Simulation summary

| compound | symmetry | system | theory | cell volume per atom [Å³/atom] | experiment |
|---|---|---|---|---|---|
| Cs6ZnSnS6 | Cm, monoclinic | +1.2% biaxial strain in the (100) plane | PET-MAD-S 1.6 (machine-learned potential) | 37.2 | - |
| beta-copper monobromide | P63mc, hexagonal | - | MACE-MPA-0 (machine-learned potential) | 23.8 | volume = 23.77 Å³/atom (diffraction) |
| Sc4YAlN6 | C2/m, monoclinic | - | SevenNet-l3i5 (machine-learned potential) | 11.6 | - |
| Ga2InBN4 | Pm, monoclinic | - | DFT-PBEsol | 10.8 | - |
| Ru3Ni5Ge2Si2 | P3m1 | - | MACE-MPA-0 (machine-learned potential) | 12.2 | - |
| Zn2Ga2C3 | R3m, rhombohedral | - | PET-OMat-S (machine-learned potential) | 12.6 | - |
| ZrSiGe2 | P3m1, trigonal | - | DFT-PBEsol | 20.1 | - |
| AlB3N4 | Pmm2, orthorhombic | - | r2SCAN+rVV10 | 10.3 | - |
| ordered In0.25Ga0.75Se | P3m1, trigonal | -0.75% uniaxial strain along [11-20] | PBE+D3(BJ) | 25.5 | - |
| ordered Sn0.5Ge0.5O2 | P21/c, monoclinic | - | PET-MAD-S 1.6 (machine-learned potential) | 10.6 | - |
| SnAs2Se4 | I-4m2 | - | DFT-PBEsol | 23.9 | - |
| Ba3AsPO8 | R3m, rhombohedral | - | DFT-PBE | 15.8 | - |
| ordered InP0.75As0.25 | I-42m, tetragonal | - | GFN1-xTB (tight binding) | 26.9 | - |
| KRbMn2F6 | Fm-3m, cubic | +1.5% biaxial strain in the (001) plane | DFT-PBE | 15.9 | - |
| Cu6Hg3As4S12 | R3 | - | MACE-MPA-0+D3(BJ) (machine-learned potential) | 20.1 | volume = 20.43 Å³/atom (diffraction) |
| L12 Pt3Sn | Pm-3m, cubic | at 4 GPa | DFT-PBEsol | 15.9 | Pt3Sn (Pm-3m) at ambient pressure: volume = 16.00 Å³/atom (diffraction) |